Calculated properties

NiSnPd3Al (space group P-6m2) / LDA+SOC / theoretical energy gap 0.0 eV
As2S3 (space group P21/m) / rev-vdW-DF2 / theoretical energy gap 0.7 eV; vs experiment: As2S3 (amorphous): optical gap = 2.32 eV (300 K, liquid quenched)
PtAuAg10 (space group Cm), +0.8% strain applied along the [010] axis / GGA-PBEsol / theoretical energy gap 0.0 eV
TaNbBiO7F (space group Amm2) / TPSS (remark: doubtful: the gap is so narrow that the bands may be crossed or inverted) / theoretical energy gap 0.0 eV
MoCo2Al (space group Fm-3m), up-up-down-down antiferromagnetic order / MS0 / theoretical energy gap 0.0 eV
BaY2Se3 (space group P-3m1), P3m1 configuration, 17% heteroatomic pairs / r²SCAN / theoretical energy gap 0.0 eV
Nb2AuC (space group P63/mmc), (11-20) plane strained biaxially by +3%, remaining dimensions unchanged / vdW-DF-cx / theoretical energy gap 0.0 eV
Pb3CdSe4 (space group P4/mmm), -1.5% strain applied along the [110] axis / MS2 / theoretical energy gap 0.0 eV
TiRhPtCu (space group Pmmm), under 6 GPa pressure / r²SCAN+SOC / theoretical energy gap 0.0 eV
CuGaAs2Se6 (space group P-31c), keeping the CuGaP2Se6 lattice / OFR2 / theoretical energy gap 0.0 eV
NbMoS4, freestanding sheet / HSE / theoretical energy gap 0.0 eV
Sc2OsPd (space group P4/mmm) / DFT-LDA / theoretical energy gap 0.0 eV
Ba2CuInO3S (space group P4/nmm), [110]–[001] shear strain: +4.5% / vdW-DF (remark: doubtful: the cells may differ in a second way, such as a distortion that only some of them made, so their differences needn't come from the stated change) / theoretical energy gap 0.2 eV
TaW4Cr4 (space group I4/mmm), +2% biaxial strain in the (001) plane / HSE / theoretical energy gap 0.0 eV
SiAs (space group R3m) / HSE06+D3(BJ) / theoretical energy gap 0.4 eV; vs experiment: SiAs (C2/m): band gap = 1.45 eV (powder, diffuse reflectance)
InGaPAs (space group Pm) / SCAN / theoretical energy gap 0.5 eV
In3GaN2Sb2 (space group Pm) / GGA-PBEsol / theoretical energy gap 0.0 eV
Hg2Mg3SSe4 (space group R3m), +0.8% uniaxial strain along [0001] / GGA-PBEsol (remark: doubtful: the gap is so narrow that the bands may be crossed or inverted) / theoretical energy gap 0.1 eV
C6H4ClN3 (space group P-1), under 0.5 GPa pressure / optPBE-vdW / theoretical energy gap 2.8 eV
WMoSi3C5 (space group R3m), biaxial ε∥ = -1.5%, (0001) plane / PBEsol+DMFT / theoretical energy gap 0.0 eV
PtFe6Ni7 (space group P4/mmm), at 3 GPa / r²SCAN / theoretical energy gap 0.0 eV
Ta2IrGe2 (space group P4/mbm) / vdW-DF2 / theoretical energy gap 0.0 eV
Ti5WFe4 (space group P4/mmm), under 4 GPa pressure / r²SCAN / theoretical energy gap 0.0 eV
SiSb4Te7 (space group P-3m1) / rev-vdW-DF2 (remark: doubtful: the gap is so narrow that the bands may be crossed or inverted) / theoretical energy gap 0.1 eV
Ba2PbZr2O7 (space group I4/mmm), under 10 GPa pressure / HSE / theoretical energy gap 4.9 eV
PtPdSb4 (space group Imma) / GGA-PBEsol / theoretical energy gap 0.0 eV
MgGa2Te4 (space group C2) / HSE12 / theoretical energy gap 2.5 eV
Ga4AlBAs6 (space group P3m1), biaxial ε∥ = -2%, (11-20) plane / GGA-PBEsol / theoretical energy gap 0.0 eV
HfZrGe2O8 (space group P-42m) / HSE / theoretical energy gap 2.9 eV
Mg2Cu4SiGeS6Se2 (space group Cm), under 15 GPa pressure / HSE / theoretical energy gap 2.1 eV
Mg4Pt2GaSn (space group P-6m2), uniaxial ε_[1-100] = +1%, ε⊥ = 0 / HSE / theoretical energy gap 0.0 eV
Pb5SSeTe3 (space group R3m) / HSE / theoretical energy gap 1.1 eV